First-principles data

Calculations on YTh2Se4 (space group C2/m) with r2SCAN+rVV10 yield a net spin moment of 0.00 μ_B/atom.
With r2SCAN+rVV10, we obtain for lithium tetrachloroaluminate (space group I-4) (remark: without LO-TO splitting) a maximum zone-center phonon frequency (no LO-TO splitting) of 483 cm⁻¹. In experiments on LiAlCl4 (orthorhombic oP12, defect wurtz-stannite type, Pmn21), the highest zone-centre phonon is 523 cm⁻¹ (powder, FT-Raman).
Calculations on K6AsOBr (space group F-43m) with vdW-DF-cx yield a ρ of 2.36 g cm⁻³ and an energy relative to competing phases of 46 meV/atom.
Calculations on Zr3O (space group P6322) (wavelength: 633, thickness: 10) with r2SCAN, from the optical spectrum yield an intraband plasma frequency of 2.44 eV.